Formula	Space group	Functional	Result	experiment
MgCdZn2Te4	I-4	HSE06 hybrid DFT	theoretical minimum direct band gap 2.29 eV	-
antiperovskite Ca$_3$BiN	Pm$\bar{3}$m, cubic	HSE06 hybrid DFT	theoretical minimum direct band gap 1.03 eV	-
stannite-type Cu$_2$MgSnSe$_4$	-	HSE06 hybrid DFT	theoretical minimum direct band gap 1.04 eV; calculated density 5.01 g/cm^3	density 5.188 g/cm³ (tetragonal, polycrystal, directly measured)
monoclinic Lu$_2$ZrO$_5$	C2/c, monoclinic	HSE06 hybrid DFT	theoretical minimum direct band gap 6.02 eV; theoretical band gap in the presence of spin-orbit coupling 5.92 eV; calculated density 7.88 g/cm^3; energy relative to competing phases 60 meV/atom	-
orthorhombic Cd$_4$OS$_3$	Pmn2$_1$, orthorhombic	HSE06+D3	theoretical minimum direct band gap 1.84 eV; theoretical band gap in the presence of spin-orbit coupling 1.83 eV; calculated density 5.30 g/cm^3; energy relative to competing phases 36 meV/atom	-
monoclinic KLaSiS$_4$	P2$_1$, monoclinic	HSE06 hybrid DFT	theoretical minimum direct band gap 3.89 eV; theoretical band gap in the presence of spin-orbit coupling 3.80 eV; calculated density 2.96 g/cm^3; energy relative to competing phases -52 meV/atom	KLaSiS4 (monoclinic): density 3.127 g/cm³ (single crystal, from X-ray cell)
monoclinic Cu$_2$CdSiSe$_2$S$_2$	C2, monoclinic	HSE06 hybrid DFT	theoretical minimum direct band gap 1.90 eV; theoretical band gap in the presence of spin-orbit coupling 1.88 eV	-
monoclinic In$_2$GeS$_4$	C2/m, monoclinic	HSE06 hybrid DFT	theoretical minimum direct band gap 1.73 eV	-
Cs2UO4	I4/mmm	HSE06 hybrid DFT	theoretical minimum direct band gap 3.80 eV	-
monoclinic Cu$_2$CdGeTeS$_3$	Cm, monoclinic	HSE06 hybrid DFT	theoretical minimum direct band gap 1.26 eV; calculated density 5.04 g/cm^3; energy relative to competing phases 32 meV/atom	-
monoclinic BiO$_2$	C2/c, monoclinic	HSE06 hybrid DFT	theoretical minimum direct band gap 2.40 eV; theoretical band gap in the presence of spin-orbit coupling 2.33 eV	band gap 2.0 eV (powder)
orthorhombic CsGaP	Immm, orthorhombic	HSE06 hybrid DFT	theoretical minimum direct band gap 1.17 eV	-
tetragonal BaTiO$_3$	P4mm, tetragonal	HSE06 hybrid DFT	theoretical minimum direct band gap 3.77 eV	smallest direct gap 3.05 eV (tetragonal, single crystal, 298 K, from k^2 extrapolation, optical absorption edge)
cubic YSc$_3$O$_6$	Ia$\bar{3}$, cubic	PBE0	theoretical minimum direct band gap 6.24 eV; calculated density 4.23 g/cm^3; energy relative to competing phases 33 meV/atom	-
monoclinic Na$_2$Ni$_2$C$_{12}$O$_{12}$·2H$_2$O	P2$_1$/c, monoclinic	HSE06 hybrid DFT	theoretical minimum direct band gap 4.39 eV	-
orthorhombic K$_2$AgAs	Cmcm, orthorhombic	HSE06 hybrid DFT	theoretical minimum direct band gap 1.88 eV; theoretical band gap in the presence of spin-orbit coupling 1.72 eV; calculated density 3.55 g/cm^3; energy relative to competing phases -37 meV/atom	-